DFT results

DFT-HSE06 gives AgTmS2 (I41md) (remark: 4f levels left out) a computed smallest direct band-gap energy E$_{g}$,dir of 3.28 eV.
DFT-r2SCAN gives SrGa2P2 (P63/mmc) a ΔH$_{f}$ of -0.79 eV per atom.
DFT-r2SCAN gives cubic Li$_{7}$Hg intermetallic (No. 225) a mass density of 2.81 g/cc and an E$_{coh}$ per atom of 1.56 eV per atom.
DFT-r2SCAN gives rhombohedral Li$_{5}$As$_{2}$ (lithium arsenide) (No. 166) a computed band-gap energy of 0.00 eV.
DFT (LDA) gives Ti2V2BeC4 (P3m1) a mass density of 5.41 g/cc and a density of states at the Fermi level of 0.42 per eV per atom.
HSE06 with spin-orbit coupling predicts that B1 LaAs has a computed band-gap energy of 0.00 eV.
rev-vdW-DF2 gives wurtzite InP (No. 186) a mass density of 4.65 g/cc and a decomposition energy ΔE$_{d}$ (compound minus competing phases) of 6 meV/atom. In experiments on InP (F-43m), the density is 4.79 g/cm³ (theoretical density).
DFT-HSE06 gives monoclinic KSbBr$_{4}$ (No. 15) a computed smallest direct band-gap energy E$_{g}$,dir of 3.48 eV.
DFT-r2SCAN gives monoclinic TiRh$_{5}$Ir$_{4}$ intermetallic (No. 12) a mass density of 15.78 g/cc, a decomposition energy ΔE$_{d}$ (compound minus competing phases) of 10 meV/atom, an E$_{coh}$ per atom of 6.35 eV per atom and a density of states at the Fermi level of 0.81 per eV per atom.
DFT-HSE06 gives tetragonal NaBaN (sodium barium nitride) (No. 129) a computed smallest direct band-gap energy E$_{g}$,dir of 0.61 eV.
DFT-HSE06 predicts that monoclinic FeSbSe (No. 14) has a computed smallest direct band-gap energy E$_{g}$,dir of 1.43 eV.
time-dependent LDA gives tetragonal EuPaS$_{4}$ (europium protactinium sulfide) (No. 141) an energy of the dominant peak in the electron energy-loss spectrum from time-dependent DFT of 19.1 eV.
DFT-r2SCAN predicts that rhombohedral MoTi$_{4}$C$_{4}$N (No. 166) has a magnetic moment of 0.00 Bohr magnetons per atom.
r²SCAN+rVV10 predicts that tetragonal CrSe (chromium selenide) (No. 129) has a maximum atomic magnetic moment μ$_{max}$ of 3.39 Bohr magnetons, a μ_0M_s of 0.00 T and an energy of the lowest non-ferromagnetic order relative to the ferromagnetic state of -111 meV per magnetic atom. Experiment gives CrSe (P63/mmc) an ordered moment of 2.9 μB (powder, for Cr, in the basal plane, neutron diffraction).
anisotropic Eliashberg theory in PBEsol predicts that orthorhombic Sr$_{2}$Pd$_{2}$Cd intermetallic (No. 71) has a T$_{c}$ obtained by solving the anisotropic Eliashberg equations of 0.0 K.
r²SCAN+rVV10 gives rhombohedral KNa$_{2}$Cu$_{3}$P$_{2}$ (potassium sodium copper phosphide) (No. 166) a ΔH$_{f}$ of -0.42 eV per atom.
r²SCAN, from the Fermi surface predicts that trigonal Zr$_{4}$PSCl$_{4}$ (No. 164) has an average plasma frequency of 4.48 eV.
r²SCAN with spin-orbit coupling predicts that orthorhombic Pb$_{3}$Hf$_{2}$O$_{7}$ (lead hafnium oxide) (No. 42) has a fraction of the CBM spin texture along a single axis (r2SCAN) of 97 %, a r2SCAN spin splitting at the conduction band minimum of 133 meV, a r²SCAN VB-edge uniaxial spin fraction of 85 %, a r²SCAN spin-splitting energy ΔE at the VBM of 21 meV and a CBM Rashba splitting parameter calculated with r²SCAN of 0.77 eV Å.
r²SCAN+rVV10 gives hexagonal LaCu$_{2}$ intermetallic (No. 191) a ΔH$_{f}$ of -0.17 eV per atom.
DFT-r2SCAN predicts that Ca2MgN2 (Cmc21) has a maximum thickness-extensional electromechanical coupling coefficient k_t² of 2.0 %, a maximum longitudinal piezoelectric charge constant of 6.7 pC/N, a piezoelectric coefficient e$_{33}$ along the direction of its maximum of 0.63 C/m², a max. g$_{33}$ over all orientations of 46.3 mV m/N, a hydrostatic piezoelectric coefficient d$_{h}$ of 2.1 pC/N and a max. piezoelectric d$_{shear}$ over all cuts of 7.5 pC/N.
r²SCAN+rVV10, averaged at 300 K predicts that Mn3SeS2 (I4/mmm) has an average effective mass of holes of 0.38 m0.
DFT-r2SCAN predicts that trigonal Dy$_{2}$O$_{2}$Se (No. 164) (temperature: 300) has a lattice thermal conductivity along the most conductive direction at 300 K (BTE, r2SCAN) of 17.57 W/mK, a lattice contribution to the thermal conductivity at 300 K (directional average, single isotope per element, r2SCAN + BTE) of 16.04 W/mK, a relative weight of four-phonon processes in the scattering of heat-conducting phonons at 300 K (r2SCAN Boltzmann transport) of 6 % and a phonon mean free path at 50% cumulative lattice thermal conductivity at 300 K (BTE, r2SCAN) of 45.3 nm.
r²SCAN+rVV10 gives trigonal HgI$_{2}$O$_{6}$ (No. 147) a ΔH$_{f}$ of -0.35 eV per atom.
r²SCAN+D4 gives orthorhombic HgCuSCl (No. 26) a mass density of 6.22 g/cc and a decomposition energy ΔE$_{d}$ (compound minus competing phases) of 13 meV/atom. As measured, HgCuSCl (orthorhombic) has a density of 6.16 g/cm³ (295 K, calculated from X-ray cell).